| Crystal | Symmetry | Case | Theory | Calculated bandgap energy [eV] | observed |
|---|---|---|---|---|---|
| AgIrO3 | Fd-3m | - | DFT (PBE) | 0.00 | - |
| Ti2Si3C5 | P3m1 | pressurized to 4 GPa | DFT (PBE) | 1.23 | - |
| ordered Zr0.5Ti0.5Si2 | Pmmn | (010) plane strained biaxially by +3%, remaining dimensions unchanged | TPSS | 0.00 | - |
| Mo2VSc | P2/m | under biaxial strain of +3% in the (010) plane | revPBE | 0.00 | - |
| antiferrodistortive TiSrO3 | - | under biaxial strain of -1% in the (001) plane | AM05+U | 2.35 | unstrained TiSrO3 (perovskite, I4/mcm): band gap 3.22 eV (single crystal, 8 K, photoluminescence) |
| AlGaInN3 | P3m1 | under biaxial strain of -2.25% in the (0001) plane | HSE06@PBE | 1.76 | - |
| ordered GaTe0.5Se0.5 | R3m | under biaxial strain of -0.5% in the (0001) plane | PBE+D3(BJ) | 0.37 | GaTe0.5Se0.5 (alloy, monoclinic, C2/m): band gap 1.8 eV (nanostructure, photoluminescence) |
| Al6Se5S | Cm | - | HSE06@PBE | 1.87 | - |
| spinel Si3N4 | - | - | r2SCAN+rVV10 | 3.97 | band gap 5.05 eV |
| PdCoPt3Ni3 | P-4m2 | - | revPBE | 0.00 | - |
| TiO2 | P42/nmc | - | AM05 | 2.48 | TiO2 (tetragonal): band gap 3.1 eV |
| cubic Na3Sb | - | - | HSEsol | 1.13 | Na3Sb (hexagonal, Na3As type, P63/mmc): band gap 1.1 eV (n-type) |